Computed values

When Ru (hcp, P63/mmc) is measured, the bulk modulus is 319.1 GPa (powder, 300 K, XRD compression curve to 151 GPa).
Q: What does AM05 give for face-centered cubic ruthenium?
A: The bulk elastic modulus is 347 GPa.

Q: What does SevenNet-0 (machine-learned potential) give for Cs2FeCdC6N6 (Fm-3m) (-1.2% biaxial strain in the (001) plane)?
A: The average volume per atom is 19.4 Å3/atom.

Task: estimate the rSCAN result for cubic lanthanum aluminate (biaxially strained by +2.4% in the (111) plane) (remark: doubtful).
Answer: harmonic average of the effective mass of holes over crystal directions 0.937 mₑ

Task: estimate the PET-OMat-S (machine-learned potential) result for RbKMg2F6 (P4/mmm).
Answer: average volume per atom 13.7 Å3/atom

Q: What does PET-OMAD-S (machine-learned potential) give for GeO6SiTi (P2, monoclinic) (-3% [010] uniaxial strain, lateral dimensions fixed)?
A: The elastic strain energy is 6.138 meV/atom and the applied uniaxial stress (σ > 0 for tension) is -3.954 GPa.

As measured, BN (hexagonal (layered), P63/mmc) has a smallest direct gap of 6.42 eV (film, 300 K, photocurrent excitation spectroscopy).
Task: estimate the PBE0@PBE result for w-boron nitride (P6_3mc, hexagonal).
Answer: calculated minimum direct band gap 10.71 eV

Task: estimate the DFT-LDA result for GaInNSb (P3m1, trigonal).
Answer: DOS within ~0.4 eV of EF 0.281 states/eV per atom

In the lab, KAlO2 (Pbca) shows a volume of 14.35 Å³/atom (diffraction).
Task: estimate the DFT-LDA result for cubic potassium aluminate.
Answer: average volume per atom 15.5 Å3/atom

Q: What does MACE-MPA-0 (machine-learned potential) give for a freestanding sheet of carbon (C) (uniaxial strain εyy = -0.5%, y in-plane and ⊥ shortest lattice vector)?
A: The lowest zone-center optical phonon frequency (negative if imaginary) is 708.8 1/cm.

When WP (B31, Pnma) at ambient pressure is measured, the band gap is 0 eV (a metal, no gap).
Task: estimate the AM05 result for tungsten phosphide (WP) (P-6m2, hexagonal) (at a pressure of 10 GPa).
Answer: calculated band-gap energy 0.00 eV

Q: What does PET-OMat-S (machine-learned potential) give for Al2AsSb (R3m, rhombohedral) (under biaxial strain of -2.4% in the (0001) plane, other dimensions fixed)?
A: The lowest zone-center optical phonon frequency (negative if imaginary) is 53.90 1/cm.

Task: estimate the DFT (r2SCAN) result for a sheet of PbBi2Te4.
Answer: calculated band-gap energy 1.31 eV

Q: What does DFT (PBE) give for double perovskite Ba2LuNbO6?
A: The static k value is 62.8.

In the lab, unstrained SnO2 (P42/mnm) shows a = 4.737, c = 3.186 Å (powder, Guinier X-ray diffraction). In the lab, unstrained SnO2 (rutile, P42/mnm) shows a density of 6.85 g/cm³.
Task: estimate the DFT (PBE) result for rutile tin dioxide (P4_2/mnm, tetragonal) (biaxially strained by -2% in the (001) plane).
Answer: a-axis lattice constant 4.736 angstrom, c 3.290 angstrom, theoretical density 6.783 g/cc, mean nearest-neighbor separation 2.054 angstrom, min. Sn–1NN distance 2.054 angstrom and largest Sn–ligand distance in the first coordination shell 2.093 angstrom

Task: estimate the PET-OMAD-S (machine-learned potential) result for As3Ga7P4 (Cm, monoclinic).
Answer: bulk elastic modulus 72 GPa

Task: estimate the DFT (PBE) result for NiPtSi2 (Pmc2_1, orthorhombic) (at a pressure of 15 GPa).
Answer: DOS within ~0.2 eV of EF 0.208 states/eV per atom

Task: estimate the PBE+D4 result for C2LiNa (Imm2, orthorhombic) (biaxially strained by +3% in the (010) plane).
Answer: average electron effective mass 1.11 mₑ

Q: What does DFT (PBEsol) give for hexagonal diamond Si (P63/mmc) (+4.5% biaxial strain in the (0001) plane)?
A: The lowest zone-center optical phonon frequency (negative if imaginary) is 91.30 1/cm.

Q: What does DFT (PBEsol) give for C5Ge3PbSi7 (Pm, monoclinic)?
A: The calculated band-gap energy is 0.00 eV.

Task: estimate the DFT (PBE) result for AuCu5Sn6 (C2/m, monoclinic) (biaxially strained by -1.5% in the (010) plane).
Answer: average volume per atom 19.8 Å3/atom

Q: What does DFT (PBE) give for Zn3InGaO6 (R3m) (-3% uniaxial strain along [0001])?
A: The a-axis lattice constant is 3.372 angstrom, the c is 40.79 angstrom, the theoretical density is 5.913 g/cc, the mean nearest-neighbor separation is 1.985 angstrom, the min. O–1NN distance is 1.947 angstrom and the largest O–ligand distance in the first coordination shell is 2.218 angstrom.

Q: What does hybrid DFT (HSE06) give for a freestanding sheet of SSeZr?
A: The calculated band-gap energy is 1.55 eV.

Task: estimate the DFT (PBEsol) result for Nb3Se6V (P6_322, hexagonal) (+2.25% uniaxial strain parallel to [1-100]).
Answer: average volume per atom 19.6 Å3/atom

Q: What does DFT (r2SCAN) give for SnSSe (C2/m)?
A: The calculated minimum direct band gap is 1.267 eV.

Q: What does DFT (PBEsol) give for Ga3In2P5 (R3m, rhombohedral)?
A: The harmonic average of the effective mass of holes over crystal directions is 0.206 mₑ.

Q: What does DFT (r2SCAN) give for Nb3O8W (C2/m, monoclinic) (biaxially strained by -0.75% in the (001) plane)?
A: The average volume per atom is 11.5 Å3/atom.

Task: estimate the DFT (r2SCAN) result for Sc3Ga2AlN6 (Cm) (at 16 GPa).
Answer: a-axis lattice constant 10.93 angstrom, lattice constant b 3.306 angstrom, c 7.509 angstrom, theoretical density 4.730 g/cc, mean nearest-neighbor separation 1.927 angstrom and min. N–1NN distance 1.806 angstrom

Task: estimate the MACE-MPA-0 (machine-learned potential) result for AsCNb2 MAX phase (P6_3/mmc, hexagonal).
Answer: ΔHf -0.65 eV/atom

Task: estimate the DFT (PBE) result for NiIn2 (I4/mcm).
Answer: ΔHf -0.12 eV/atom

Task: estimate the MACE-MPA-0 (machine-learned potential) result for WO3 (P1) (-2.25% biaxial strain in the (001) plane, other dimensions held) (remark: doubtful).
Answer: elastic strain energy 12.49 meV/atom and mean in-plane stress (negative in compression) -5.649 GPa

Experiment gives GaN (P63mc) a band gap of 3.44 eV (direct).
Task: estimate the DFT (r2SCAN) result for wurtzite gallium nitride (P6_3mc, hexagonal).
Answer: calculated band-gap energy 2.31 eV

As measured, unstrained Fe3O4 (Fd-3m) has a volume of 10.56 Å³/atom (diffraction).
Task: estimate the DFT (PBEsol) result for magnetite (iron(II,III) oxide) (biaxially strained by +0.8% in the (001) plane).
Answer: average volume per atom 10.2 Å3/atom